1. In₂Cu (P3̄m1), pressurized to 2 GPa: RPBE DOS within ~0.2 eV of EF 0.343 states/eV per atom, Fermi-surface average of vF 10.76 10⁵ m/s
2. Ni₃Co₃Fe₂ (P4̄m2): PBE formation energy from the elements -0.1 eV per atom
3. cubic TiSrO₃: PBEsol formation energy from the elements -3.2 eV per atom [observed: formation enthalpy -1653 kJ/mol (perovskite, galvanic cell measurements)]
4. Cr3Te2O10 (P-1): PBE+U a 4.839 Å, lattice constant b 6.406 Å, unit-cell parameter c 6.417 Å
5. ordered Ta₀.₅Nb₀.₅Ru₃ (P4/mmm), (001) in-plane biaxial strain of +1.6%, no out-of-plane cell relaxation: PBE DOS within ~0.2 eV of EF 1.153 states/eV per atom
6. ZrZnI₆ (R3): LDA lowest ω_opt(Γ) (< 0 if imaginary) 46.73 cm-1
7. In₃TlP₄ (P3m1): SevenNet-0 (machine-learned potential) (remark: without LO-TO splitting) highest phonon wavenumber at q = 0 (without LO–TO splitting) 322 cm-1
8. SnHfGe₂O₈ (Cmm2): PBEsol electron band mass 0.27 m0
9. 4H-SiC, pressurized to 10 GPa: MACE-MPA-0 (machine-learned potential) volume per atom 10 A^3/atom [observed: SiC (R3m) at ambient pressure: volume 10.33 Å³/atom (diffraction)]
10. Mg2Pb2As3P (R3m): PBE (remark: doubtful: it includes the strain energy of another functional's geometry) formation energy from the elements -0.1 eV per atom
11. Al4PAs2Sb (Pmm2), +0.8% uniaxial strain along [100]: PBEsol volume per atom 24 A^3/atom
12. 2H-BaMnO3 (P63/mmc), spins ferromagnetic: r2SCAN maximum site-projected spin moment 2.802 μB [observed: BaMnO3 (P63/mmc): ordered moment 1.31 μB (for Mn, 1.7 K, neutron powder diffraction)]
13. SnReS3Se (P3m1), at 1.5 GPa: LDA density of states at the Fermi level 0.418 states/eV per atom, spin polarization ratio near the Fermi energy 81.61 %, maximum site-projected spin moment 0.826 μB
14. InGaZnO4 (R3m), -1.2% biaxial strain in the (0001) plane: SevenNet-l3i5 (machine-learned potential) lowest ω_opt(Γ) (< 0 if imaginary) 83.51 cm-1
15. SnSi2Ge3 (I-4m2), +0.75% biaxial strain in the (001) plane: PBEsol a 4.075 Å, unit-cell parameter c 17.09 Å, ρ_calc 4.597 g/cc, mean nearest-neighbour (NN) spacing 2.458 Å, shortest Si–X distance (X in the first shell) 2.429 Å, first-shell Si bond distance (max.) 2.439 Å
16. NbS₂, freestanding sheet: PBE DOS within ~0.2 eV of EF 0.620 states/eV per atom, average two-dimensional elastic modulus E2D 85.94 N/m
17. B2 GaNi (Pm3̄m), (110) in-plane biaxial strain of -3%, no out-of-plane cell relaxation: vdW-DF2 DOS within ~0.2 eV of EF 0.508 states/eV per atom, Fermi-surface average of vF 6.381 10⁵ m/s, strain energy Es 20.17 meV per atom, average in-plane stress (tensile positive) -8.624 GPa
18. Ge₃C (P4̄m2): r2SCAN (remark: doubtful) DOS within ~0.2 eV of EF 0.055 states/eV per atom
19. Co₃W (Pm3̄m): r2SCAN+rVV10 bulk modulus K 303 GPa
20. VTi₅C₆ (C2/m): r2SCAN formation energy from the elements -1.0 eV per atom
21. C40 WSi₂, biaxially strained by -3.6% in the (0001) plane: optB88-vdW calculated band-gap energy 0.3 eV [observed: WSi2 (hexagonal, P6222): band gap 0.4 eV (film, from temperature dependence of resistivity, resistivity versus temperature)]
22. SiO₂ (Cc): r2SCAN (remark: doubtful) direction-averaged hole mass mh (harmonic mean) 2.490 m0
23. LaYN₂ (P4/mmm): PBE formation energy from the elements -1.6 eV per atom
24. AgCo (Pm3̄m): PBE magnetic moment per atom 0.8 μ_B/atom